{"formula": "Tl2Pt10AsP", "sg": "Pmmm", "case": "neutral P-on-Pt antisite (PPt) (site 4 of 5), 28-atom simulation cell", "xc": "PBEsol", "density of states within about 0.4 eV of the Fermi level [states/eV per atom]": 0.355}
{"formula": "Ti3GeO8", "sg": "P3m1", "xc": "LDA", "remark": "doubtful: it includes the strain energy of another functional's geometry", "energy of mixing from TiO2 and GeO2 in the P63/mmc structure [meV/atom]": -40.67}
{"formula": "CaAl2Si2-type Cd2BaAs2", "xc": "PBE", "lattice constant a [Å]": 4.590, "lattice constant c [Å]": 7.753, "measured": "a = 4.513, c = 7.674 Å"}
{"formula": "LiAgTi2", "sg": "P4mm", "case": "Hf substitutional on Ti (HfTi) (next to 4 Li and 8 Ti), Hf doping level: 25%", "xc": "PBE", "lattice constant a [Å]": 2.956, "lattice constant c [Å]": 8.304, "mean distance from the doped site to its 12 nearest neighbours [Å]": 3.013, "change in volume per atom [%]": 4.146}
{"formula": "(0001) Bi2Mg2Ca surface", "sg": "P-3m1", "case": "15.2 Å thick layer", "xc": "PET-OMat-S+D3(BJ) (machine-learned potential)", "surface energy [J/m²]": 0.70}
{"formula": "(110) Ti2ZrN3 surface", "sg": "I4/mmm", "case": "4.4 Å thick layer", "xc": "PBE", "remark": "doubtful: it includes the strain energy of another functional's geometry", "surface energy [J/m²]": 1.26}
{"formula": "(100) Ag2S surface", "sg": "Cmcm", "case": "9.2 Å thick layer", "xc": "r²SCAN+D3(BJ)-ATM", "calculated smallest direct gap [eV]": 2.159, "measured": "bulk Ag2S (monoclinic, P21/c): band gap = 1.0 eV"}
{"formula": "(001) rock-salt PbTe surface", "case": "12.9 Å thick layer", "xc": "optB88-vdW", "calculated smallest direct gap [eV]": 1.142, "measured": "bulk PbTe (rocksalt, Fm-3m): smallest direct gap = 0.32 eV (300 K, direct)"}
{"formula": "WTaS4", "sg": "P-6m2", "case": "I substitutional on S (IS) (next to 3 Ta), 1/16 substitution", "xc": "r²SCAN", "density of states within about 0.4 eV of the Fermi level [states/eV per atom]": 0.232}
{"formula": "Rb2S", "case": "(111) film, ≈9 Å thick, Rb → Na substitution at the outermost Rb sites", "xc": "PBE", "ionization potential [eV]": 4.14}
{"formula": "SiGeO4", "sg": "P2_1/c", "xc": "r²SCAN", "remark": "doubtful: it includes the strain energy of another functional's geometry", "energy of formation [eV per atom]": -2.07}
{"formula": "SrAg2AlSb", "sg": "I4mm", "case": "(100) surface, 8.9 Å film", "xc": "PET-OMat-S (machine-learned potential)", "surface energy [J/m²]": 0.64}
{"formula": "SiGe2N4", "sg": "P21/m", "case": "(010) surface, 7.6 Å film", "xc": "MS2", "ionization potential [eV]": 6.03}
{"formula": "MoTe2", "case": "As substitutional on Te (AsTe) in a sheet, As doping level: 12.5%", "xc": "HSE06", "remark": "doubtful", "ionization potential [eV]": 5.41}
{"formula": "ZnCdO2", "sg": "Cm", "case": "neutral Zn vacancy defect (VZn), 36-atom supercell, +3% in-plane biaxial strain, (10-10)-oriented in the ordered crystal's frame", "xc": "PBE", "remark": "doubtful: the moment doesn't fit the electron count, so bands are partly filled on this k-mesh", "net spin moment of the cell [μB]": 1.78, "largest spin moment on one atom [μB]": 0.232}
{"formula": "rhombohedral NbLiO3", "sg": "R3c", "case": "neutral Li vacancy defect (VLi), 40-atom supercell, referenced to the pure elements", "xc": "PBEsol", "defect formation energy [eV]": 5.20}
{"formula": "(100) SnSiO4 surface", "sg": "C2", "case": "5.0 Å thick layer", "xc": "r²SCAN", "work function [eV]": 7.40}
{"formula": "TaSi2C3", "sg": "P3m1", "xc": "r²SCAN", "lattice constant a [Å]": 3.172, "lattice constant c [Å]": 16.00}
{"formula": "NbO2", "case": "neutral O vacancy in a sheet, under +1% of biaxial strain in its plane, 36-atom cell", "xc": "PBE", "remark": "doubtful", "work function [eV]": 6.33}
{"formula": "SiGe3O8", "sg": "P3m1", "xc": "PBEsol", "energy of formation [eV per atom]": -1.78}
{"formula": "NiPt4Mo2Si5", "sg": "Pm", "xc": "r²SCAN", "volume [Å³ per atom]": 14.7}
{"formula": "wolframite-type MgWO4", "sg": "P2/c", "case": "(001) surface, 7.5 Å film", "xc": "PBE", "mean distance to the nearest neighbour [Å]": 1.859, "distance between the film's outermost nuclei [Å]": 6.863, "shortest distance between two atoms [Å]": 1.776}
{"formula": "Sb4S3Se3", "sg": "P2/m", "case": "sheet, 3 layers", "xc": "PBE+D3(BJ)", "ionization potential [eV]": 5.22}
{"formula": "Sb2SeTe2", "sg": "R3m", "case": "sheet, 2-layer-thick film", "xc": "HSE06@PBE", "remark": "doubtful", "electron affinity [eV]": 3.89}
{"formula": "(100) SnGeO4 surface", "sg": "P-42_1m", "case": "9.2 Å thick layer", "xc": "PBE0@PBE", "calculated band gap [eV]": 4.05}
{"formula": "(001) BiPO4 surface", "sg": "Cmcm", "case": "3.6 Å thick layer", "xc": "HSE06@PBE", "calculated band gap [eV]": 4.60, "measured": "bulk BiPO4 (phase not stated): band gap = 3.85 eV"}
{"formula": "SiO2", "sg": "Pna21", "case": "(100) surface, 5.1 Å film", "xc": "non-SCC DFTB (tight binding)", "surface energy [J/m²]": 0.92, "measured": "SiO2 (amorphous): mean surface energy = 0.259 J/m² (296 K, surface enthalpy, dried precipitated silica gel, heat of solution calorimetry)"}
{"formula": "MnMg3O4", "sg": "Pm-3m", "case": "neutral Mn vacancy defect (VMn), 32-atom simulation cell", "xc": "PBEsol", "mean outward shift of the defect site's first shell of neighbours [Å]": 0.196, "largest shift of a host atom [Å]": 0.211}
{"formula": "Ge4SSe3", "sg": "Pm", "case": "neutral Se-on-Ge antisite (SeGe) (site 3 of 4), 32-atom simulation cell", "xc": "r²SCAN+rVV10", "calculated widest gap near the Fermi level [eV]": 0.699, "calculated gap between filled and empty levels [eV]": 0.699, "measured": "GeS0.25Se0.75 (alloy, Pnma): band gap = 1.27 eV (nanostructure, diffuse reflectance)"}
{"formula": "(001) B1 YAs surface", "case": "8.7 Å thick layer", "xc": "PBE", "remark": "doubtful", "density of states within about 0.2 eV of the Fermi level [states/eV per atom]": 0.081}
{"formula": "CoPtGeSi", "sg": "Pmn21", "case": "(100) surface, 3.5 Å film", "xc": "PW91", "density of states within about 0.2 eV of the Fermi level [states/eV per atom]": 0.624}
{"formula": "PtTe", "sg": "R-3m", "case": "neutral Te self-interstitial (Te(i)), 28-atom simulation cell", "xc": "rev-vdW-DF2", "density of states within about 0.4 eV of the Fermi level [states/eV per atom]": 0.452}